- AgLiTe [Pnma]: PBEsol atomic volume 21 Å3/atom
- PbSi₂CGe₂ [P3m1], under biaxial strain of -1.6% in the (0001) plane: r²SCAN+rVV10 atomic volume 18 Å3/atom
- Hf₄ZrTa₅Si₆ [P3]: PBEsol atomic volume 17 Å3/atom
- RbAgO [I4/mmm]: PBE+D3(BJ) atomic volume 24 Å3/atom; vs measured: volume 23.74 Å³/atom (diffraction)
- Mg2PBr [R-3m]: PBE atomic volume 22 Å3/atom
- Ba₂HfTiO₆ [Fm3̄m]: PBEsol atomic volume 13 Å3/atom
- Ga2AlP3 [I-4m2]: PET-OMat-S (machine-learned potential) atomic volume 21 Å3/atom
- CuH2N [I-4], at 2 GPa: PET-OMat-S (machine-learned potential) atomic volume 10 Å3/atom
- Hf₃Ti₂N₅ [C2/m], under biaxial strain of +1.5% in the (100) plane: PET-OMAD-S (machine-learned potential) atomic volume 11 Å3/atom
- PdNi₃Al₄ [P4/mmm]: SevenNet-0 (machine-learned potential) atomic volume 13 Å3/atom
- platinum [Fm3̄m]: PBE atomic volume 16 Å3/atom; vs measured: volume 15.08 Å³/atom (diffraction)
- CsLaO2 [P4mm]: MACE-MPA-0 (machine-learned potential) (remark: doubtful: it relaxed to a cell whose proportions differ from the given one's by over 8%) atomic volume 25 Å3/atom
- LaPd2Ge2 [I4/mmm]: optB88-vdW atomic volume 20 Å3/atom
- hcp copper [P6₃/mmc]: EAM (force field) atomic volume 12 Å3/atom; vs measured: Cu (Fm-3m): volume 11.81 Å³/atom (diffraction)
- aluminum trihydride [R3̄c], at a pressure of 4.5 GPa: PW91 atomic volume 8 Å3/atom; vs measured: AlH3 (Pnnm) at ambient pressure: volume 9.52 Å³/atom (293 K, diffraction)
- face-centered cubic nickel: r2SCAN atomic volume 11 Å3/atom; vs measured: volume 10.94 Å³/atom (diffraction)
- LiMg₂ [P6̄m2]: PET-OMat-S (machine-learned potential) atomic volume 22 Å3/atom
- lonsdaleite (carbon) [P6₃/mmc], at a pressure of 6 GPa: GFN1-xTB (tight binding) atomic volume 6 Å3/atom; vs measured: C (P63/mmc) at ambient pressure: volume 5.56 Å³/atom (diffraction)
- SnGeSi₂O₈ [P3], under biaxial strain of +0.8% in the (0001) plane: r2SCAN atomic volume 18 Å3/atom
- BaPbTi₂O₆ [Fm3̄m], at a pressure of 16 GPa: PET-MAD-S 1.6 (machine-learned potential) atomic volume 12 Å3/atom
- GaAlP₂ [Cm]: LDA atomic volume 20 Å3/atom
- Au₄Ga₄S₃Se₅ [P3m1]: LDA atomic volume 23 Å3/atom
- CoCu₂ [I4/mmm], under biaxial strain of +1% in the (110) plane: PBEsol atomic volume 11 Å3/atom
- spinel cobaltosic oxide, uniaxial [001] strain of -0.75%: PET-MAD-S 1.6 (machine-learned potential) atomic volume 9 Å3/atom; vs measured: unstrained Co3O4 (Fd-3m): volume 9.37 Å³/atom (diffraction)